First-principles data

## anatase hafnium(IV) oxide
LDA results
formation energy from the elements: -3.83 eV/atom
experimental value: HfO2 (monoclinic, P21/c): formation enthalpy = -1144.7 kJ/mol (298 K)

## PtCu<sub>5</sub> [C2/m, monoclinic], uniaxial strain ∥ [001]: -0.5%
PET-OMAD-S (machine-learned potential) results
cell volume per atom: 12.0 A^3/atom

## SnSSe [P6<sub>3</sub>mc, hexagonal], ε<sub>biax</sub> = +0.75% in the (0001) plane
PBE results
theoretical band gap: 0.57 eV
experimental value: SnSSe (alloy, P-3m1): band gap = 1.59 eV (nanostructure, diffuse reflectance)

## InGaAl2Sb4 [Pm], -1% uniaxial strain along [001]
PBEsol results
cell volume per atom: 30.3 A^3/atom

## PbGe<sub>2</sub>S<sub>3</sub> [Immm, orthorhombic]
r2SCANh results
theoretical band gap: 0.46 eV

## ordered Sb<sub>2</sub>Se<sub>1.5</sub>Te<sub>1.5</sub>, freestanding sheet, uniaxial strain ε<sub>xx</sub> = +2.25%, x ∥ shortest lattice vector
PBE results
ionisation energy: 5.26 eV

## Cs<sub>4</sub>NaLiSb<sub>2</sub>Cl<sub>12</sub> [I4/mmm, tetragonal], uniaxial strain ∥ [001]: -3%
PBEsol results
mean lateral strain ε<sub>lat</sub>: 0.777 %

## carobbiite (potassium fluoride)
LDA results
total (electronic + ionic) dielectric constant: 5.4
experimental value: static permittivity = 5.5 (table mostly at 300 K)